Calculated properties

formula, space group, case, observed, method, electron work function [eV]
face-centered cubic Pd(111) surface, -, 4.5 Å thick film, work function 5.55 eV ((111) face), DFT (PBEsol), 5.36
MoReS4, Pmma, "sheet, 1 layer", -, PBE+D3(BJ), 4.51
CoPdGe(100) surface, P4/nmm, 8.9 Å thick film, -, DFT-LDA, 4.97
Ru2CoSn(110) surface, Fm-3m, 4.3 Å thick film, -, DFT (PBEsol), 4.66
MoAlB MAB phase(001) surface, -, 7.7 Å thick film, -, DFT (PBEsol), 4.47
Pt3S2Se4(010) surface, C2/m, 16.7 Å thick film, -, DFT (PBEsol), 5.19
TiCoCuAl(110) surface, Pmm2, 4.4 Å thick film, -, DFT-LDA, 4.73
Sr2CuO2I2, I4/mmm, "2D form, 2 monolayers", -, PBE+D3(BJ), 6.02
MnP-type PtGe(100) surface, -, 11.4 Å thick film, -, DFT (PBE), 4.65
α-Sr2VO4(001) surface, I4/mmm, 18.9 Å thick film, -, AM05, 1.24
CoAl2(10-10) surface, P-3m1, 4.8 Å thick film, -, DFT (PBE), 4.15
NbMoS4, Pmma, "2D form, thickness 1 layer", -, DFT-LDA, 6.30
MnFePdNi, Pmm2, "(110) surface, 8.5 Å film", -, DFT (PBEsol), 4.70
LaCu2In, Fm-3m, "(110) surface, 4.8 Å film", -, r2SCAN meta-GGA, 2.67
LaPtGe(110) surface, I41md, 7.6 Å thick film, -, r²SCAN+rVV10, 3.63
NiTe, -, "(11-20)-oriented film, about 8 Å thick, with selenium in place of the outermost tellurium", -, DFT (PBEsol), 4.91